Calculated properties

When Sr_Na in NaTl2MnCl6 (sodium thallium manganese chloride) in #87 (1 in 5) is calculated with HSE06, the calculated widest band gap in the vicinity of the Fermi level is 2.170 eV, the calculated ε(lowest unoccupied) − ε(highest occupied) is 0.000 eV, the net μ_spin per cell is 21 μB and the maximum local spin moment is 4.072 μB.

We ran r2SCAN on Au9In3Bi2Sb (gold indium bismuth antimonide) in #146 and found that its electronic DOS in a window of about ±0.4 eV centered on the Fermi energy is 0.323 states/eV per atom.

When N_i^0 in In3GaAl3N7 (indium gallium aluminum nitride) in #8 (42-atom cell) is calculated with HISS, the calculated widest band gap in the vicinity of the Fermi level is 2.219 eV, the calculated ε(lowest unoccupied) − ε(highest occupied) is 2.219 eV, the net μ_spin per cell is 1 μB and the maximum local spin moment is 0.258 μB.

When the (001) surface plane of RbZnI3 (rubidium zinc iodide) in #12 (11.7 Å film) is calculated with HSE06, the E_vac − E_CBM is 2.16 eV.

We ran HSE06 on Zn_Mg^0 in MgZn3O4 (magnesium zinc oxide) in #65 (32-atom cell) and found that its calculated widest band gap in the vicinity of the Fermi level is 3.001 eV and its calculated ε(lowest unoccupied) − ε(highest occupied) is 3.001 eV. As measured, MgZn3O4 (alloy, P63mc) has a band gap of 3.83 eV (film, optical absorption).

When the (110) surface plane of MgY2Te4 (magnesium yttrium telluride) in #12 (12.2 Å film) is calculated with r2SCAN, the surface energy γ is 0.51 J m-2.

When W2MoSi5C8 in R3m is calculated with HSE06, the electronic DOS in a window of about ±0.4 eV centered on the Fermi energy is 0.235 states/eV per atom.

We ran r2SCAN on Sc2La2Ge2N in #139 and found that its V/N is 22.1 Å³ per atom.

When YSc3In2N6 (yttrium scandium indium nitride) in #156 is calculated with r2SCAN, the unit-cell parameter a is 3.276 Å and the length of lattice vector c is 15.91 Å.

We ran PBEsol on PtS in Fm-3m and found that its V/N is 15.4 Å³ per atom. When PtS (P42/mmc) is measured, the volume is 18.36 Å³/atom (diffraction).

When Pt2La2SbP in #156 is calculated with PBEsol, the electronic DOS in a window of about ±0.4 eV centered on the Fermi energy is 0.409 states/eV per atom.

When intermetallic Ti3MoGa2 in #123 is calculated with PBEsol, the c33 is 199.8 GPa, the c44 is 64.49 GPa, the Poisson's ratio (Hill) is 0.342, the polycrystalline P-wave velocity is 5.557 km/s, the S-wave velocity of the polycrystalline material is 2.724 km/s and the Debye temperature Θ_D from the average sound velocity is 366.5 K.

We ran optB88-vdW on the (0001) surface of Sc2Hf2Zr in R-3m (13.0 Å film) (remark: doubtful: it includes the strain energy of another functional's geometry) and found that its surface energy γ is 2.07 J m-2.

When intermetallic Nb2VAu (110) in #123 (11.4 Å film) is calculated with CHGNet 0.3.0 (machine-learned potential), the surface energy γ is 1.36 J m-2.

When intermetallic Au4Ag2LiCd2 in #8 is calculated with HSE06, the V/N is 17.8 Å³ per atom.

We ran r2SCAN+SOC on V_Ga^0 in GaInAsSb in #31 (32-atom cell, from the pure elements) (remark: doubtful: it includes the strain energy of another functional's geometry) and found that its formation enthalpy is 2.79 eV.